Computed values

Compound  Space group  System  Functional  Result  experiment
NbSiZr  No. 156  -  MACE-MPA-0 (machine-learned potential)  polycrystalline shear modulus in the Voigt-Reuss-Hill approximation 18.32 GPa; VRH-averaged elastic modulus E 51.80 GPa; second-order elastic constant C11 129.4 GPa; second-order elastic constant C12 68.14 GPa; second-order elastic constant C13 91.64 GPa; second-order elastic constant C33 156.5 GPa  -
L10 PdZn  -  -  PBEsol  lowest optical phonon frequency at Γ (imaginary shown as negative) 180.2 1/cm  -
B2 AlRu  -  -3% biaxial strain in (001), no Poisson relaxation  PBEsol  ρph(300 K) in the ab plane 5.515 μΩ·cm; phonon contribution to the c-axis resistivity at 300 K 5.496 μΩ·cm; electron-phonon coupling constant λ 0.340; electron mean free path at 300 K 10.38 nm  unstrained AlRu (Pm-3m): resistivity 14.3 μΩ cm (polycrystal, 300 K, van der Pauw)
rock-salt TaC  Fm-3m  -  r2SCAN  electron-phonon coupling constant λ 0.978; electron mean free path at 300 K 3.631 nm  electron–phonon coupling constant 0.62